Calculated properties

crystal, space group, case, theory, remark, result, measured
ordered GeS0.125Se0.875, Cm, "As-on-Se substitution (AsSe) (site 1 of 5), site fraction 1/14", rVV10, -, calculated largest eigenvalue gap in the neighborhood of the Fermi level 0.724 eV; calculated gap between the highest occupied and lowest unoccupied levels 0.000 eV, -
Zn3Cd2STe4, Cm, -, r2SCAN+D4, -, calculated largest eigenvalue gap in the neighborhood of the Fermi level 0.615 eV; calculated gap between the highest occupied and lowest unoccupied levels 0.615 eV, -
BiInSb2Te6, Cm, -, HSE06+D3(BJ), -, calculated largest eigenvalue gap in the neighborhood of the Fermi level 0.293 eV; calculated gap between the highest occupied and lowest unoccupied levels 0.293 eV, -
Cu2ZrSSeTe, P-1, -, r2SCAN+SOC, -, calculated largest eigenvalue gap in the neighborhood of the Fermi level 0.299 eV; calculated gap between the highest occupied and lowest unoccupied levels 0.299 eV, -
ZnSnSb2 (zinc tin antimonide), I-42d, "Mn-on-Sn substitution (MnSn), with 10% manganese", HSE06, -, calculated largest eigenvalue gap in the neighborhood of the Fermi level 0.279 eV; total magnetic moment per cell 3 Bohr magnetons; highest spin moment of any atom 4.280 Bohr magnetons, undoped ZnSnSb2 (I-42d): band gap = 0.4 eV
LuBiO3, Pnma, "Ti substituting for Bi, 12.5% Ti", r2SCAN, doubtful, calculated largest eigenvalue gap in the neighborhood of the Fermi level 1.197 eV, -
H2MnAsO5, C2/c, "neutral O vacancy defect (VO) (next to 1 As and 1 Mn), 36-atom host supercell", r2SCAN+rVV10, not the ground state, calculated largest eigenvalue gap in the neighborhood of the Fermi level 0.859 eV; calculated gap between the highest occupied and lowest unoccupied levels 0.859 eV, -
ZnMgSeTe, R3m, "As-on-Se substitution (AsSe), site fraction 1/7", HSE06, -, calculated largest eigenvalue gap in the neighborhood of the Fermi level 2.459 eV; calculated gap between the highest occupied and lowest unoccupied levels 0.000 eV, -
In3GaAl3P7, Imm2, -, TPSSh, -, calculated largest eigenvalue gap in the neighborhood of the Fermi level 1.927 eV; calculated gap between the highest occupied and lowest unoccupied levels 1.927 eV, -
Zn2HgS2Se, R3m, -, revM11, -, calculated largest eigenvalue gap in the neighborhood of the Fermi level 5.563 eV; calculated gap between the highest occupied and lowest unoccupied levels 5.563 eV, -
Hg2Ge2P3As, C2, "Si-on-P substitution (SiP) (site 2 of 2), site fraction 1/12", HSE06, -, calculated largest eigenvalue gap in the neighborhood of the Fermi level 0.422 eV; calculated gap between the highest occupied and lowest unoccupied levels 0.000 eV, -
Sb2AsS2, C2/m, -, BEEF-vdW, -, calculated largest eigenvalue gap in the neighborhood of the Fermi level 0.345 eV; calculated gap between the highest occupied and lowest unoccupied levels 0.345 eV, -